Calculated properties

## 2H-Ag, +1.5% biaxial strain in the (0001) plane
PET-OMat-S (machine-learned potential) results
volume per atom: 18 Å3/atom
experimental value: unstrained Ag (P63/mmc): volume = 17.81 Å³/atom (diffraction)

## monoclinic Ag1 Cr2 Cu1 O4 (C2/m)
WC+U results
maximum spin magnetic moment on a single atom: 2.683 Bohr magnetons

## PtS (P42/mmc), +0.75% biaxial strain in the (001) plane
PBEsol results
lowest zone-center optical phonon frequency (negative if imaginary): 107.4 1/cm

## trigonal Al3 As2 P1 (P3m1), +4.5% shear strain between [11-20] and [0001]
PBE results
average nearest-neighbor distance: 2.423 Å
shortest Al–X distance (X in the first shell): 2.388 Å
maximum first-shell Al–neighbour separation r$_{max}$: 2.481 Å

## tetragonal Ca1 O2 Zn1 (P$\bar{4}$m2)
HSE06@PBE results
calculated bandgap energy: 3.6 eV

## rhombohedral C1 Cr1 N1 Nb1 (R3m)
PBE results
E$_{form}$: -0.5 eV/atom

## rhombohedral Cr1 K1 S1 Se1 (R3m)
PBE results
magnetization M: 0.8 Bohr magnetons per atom

## tetragonal Se3 W1 (P4/nmm)
PBE results
volume per atom: 38 Å3/atom

## cubic C7 Ge1 (P$\bar{4}$3m), -0.5% biaxial strain in the (001) plane
PBEsol results
conduction-band effective mass: 0.43 m₀

## trigonal Hg2 S2 Se1 Zn1 (P3m1)
PBE results
remark: doubtful
length of lattice vector c: 10.35 Å

## orthorhombic Ge1 O4 Si1 (Fmmm)
r2SCAN+rVV10 results
calculated minimum direct band gap: 4.298 eV

## tetragonal Ag1 Co1 Cu3 (I4mm)
PET-OMat-S (machine-learned potential) results
elastic stiffness coefficient c$_{44}$: 66.28 GPa
Poisson's ratio (Hill): 0.351
longitudinal sound velocity v$_{l}$ (polycrystalline): 4.590 km/s
v$_{t}$ (polycrystal): 2.200 km/s
θ$_{D}$ from the mean sound velocity: 314.3 K

## orthorhombic S1 Se3 Te1 Zn5 (Imm2)
r2SCAN results
unit-cell parameter a: 4.041 Å
b: 4.041 Å
length of lattice vector c: 28.38 Å
density: 5.186 g/cm3
average nearest-neighbor distance: 2.449 Å

## tetragonal Li2 S7 Sr1 Ta2 (I4/mmm), at 4 GPa
PBE results
remark: doubtful: the average over energy may be far from the value at the Fermi level itself, and can even change the other way
density of states N(E) averaged over approximately E$_{F}$ ± 0.4 eV: 0.143 states/eV per atom

## trigonal Al2 Co2 Ga1 (P3m1)
PBE results
volume per atom: 14 Å3/atom

## B2 FeRh
PBEsol results
density of states N(E) averaged over approximately E$_{F}$ ± 0.2 eV: 1.064 states/eV per atom
Fermi-surface average of v$_{F}$: 3.006 10⁵ m/s
degree of spin polarisation around E$_{F}$: -77.53 %
maximum spin magnetic moment on a single atom: 3.104 Bohr magnetons
experimental value: ordered moment = 3.3 μB (CsCl type, for Fe, antiferromagnetic phase, neutron diffraction)

## monoclinic La1 Lu2 O6 Y1 (Pm), +2% uniaxial strain along [100]
r2SCAN results
conduction-band effective mass: 0.63 m₀

## Cd1 Se1 Sn1 Te1, two-dimensional (2D) nanosheet
rev-vdW-DF2 results
average nearest-neighbor distance: 2.883 Å
vertical distance between the top and bottom atoms: 9.465 Å
unit-cell parameter a: 4.232 Å
b: 4.234 Å
mean Cd-site bond distance (CN = 3): 2.921 Å

## orthorhombic Ag2 Cu2 O1 S1 (Cmm2)
PBE results
maximum first-shell S–neighbour separation r$_{max}$: 2.358 Å

## trigonal Mo1 Se8 Sn3 (P$\bar{3}$m1)
rVV10 results
density of states N(E) averaged over approximately E$_{F}$ ± 0.4 eV: 0.385 states/eV per atom

## K2Ca2AsSb (P4mm)
LDA results
E$_{form}$: -0.9 eV/atom

## tetragonal Al3 Co3 Ti2 (P$\bar{4}$m2), -1.5% biaxial strain in the (001) plane
PET-OMat-S (machine-learned potential) results
elastic strain energy: 3.716 meV per atom
mean biaxial stress (tension positive): -2.966 GPa

## orthorhombic Bi1 Sb1 Te4 (Pmn2$_{1}$)
PBE+D3(BJ) results
density: 7.418 g/cm3
average nearest-neighbor distance: 3.049 Å
unit-cell parameter a: 4.147 Å
b: 7.370 Å
length of lattice vector c: 12.32 Å
mean Sb-site bond distance (CN = 6): 3.047 Å

## TiSiC2 (P3m1)
PBEsol results
reciprocal of the direction-averaged inverse hole effective mass: 1.668 m₀